DFT results

Measurements on B6ClK3O10 (R3m) find a volume of 12.91 Å³/atom (293 K, diffraction). B6ClK3O10 (space group R3m) was studied in r2SCAN, where its volume equals 13 Å3/atom.

Within PBE, CRe2 (space group P63/mmc) is found to have a volume of 12 Å3/atom.

Within HSEsol, CdCuO6Se2 (space group P21/c) is found to have an a of 7.427 angstrom, a b of 10.432 angstrom, a unit cell dimension c of 7.209 angstrom and a crystallographic angle β of 94.13 deg.

When NiZr2 (I4/mcm) is measured, the volume is 18.47 Å³/atom (diffraction). CuAl2-type NiZr2 was studied in rev-vdW-DF2, where its volume equals 18 Å3/atom.

Experiment gives SY (Fm-3m) a volume of 20.65 Å³/atom (diffraction). NaCl-type SY was studied in PBE0, where its volume equals 21 Å3/atom.

Measurements on GeNb3 (Pm-3n) find a volume of 17.25 Å³/atom (diffraction). Within PBE0, A15 GeNb3 is found to have a volume of 17 Å3/atom.

Experimentally, Be4H2O9Si2 (Cmc21) has a volume of 8.94 Å³/atom (diffraction). Within r²SCAN+D4, Be4H2O9Si2 (space group Cmc21) is found to have a volume of 9 Å3/atom.

Experiment gives IRb (Fm-3m) an optical gap of 5.7 eV (lowest absorption peak). Within r²SCAN+rVV10 with independent particles and G0W0's gap, where absorption reaches 1 per μm, B1 IRb (on the r2SCAN+rVV10 structure) is found to have a calculated optical bandgap (E_g^opt) of 6.52 eV.

Within SCAN, PrB6 (space group Pm-3m) is found to have a heat of formation of -0.5 eV/atom.

As measured, CeS (Fm-3m) has a = 5.778 Å (cubic). Within PBE, CeS (space group Fm-3m) is found to have an a of 5.688 angstrom.

In the lab, CsI (Pm-3m) shows a formation enthalpy of -1.796 eV/atom (B2, 298.15 K). B2 CsI was studied in optB88-vdW, where its heat of formation equals -1.7 eV/atom.

Within LAK, AlO3Y (space group Pnma) is found to have an elastic constant C33 of 387 GPa, an elastic constant C44 of 149 GPa and an elastic constant C66 of 170 GPa.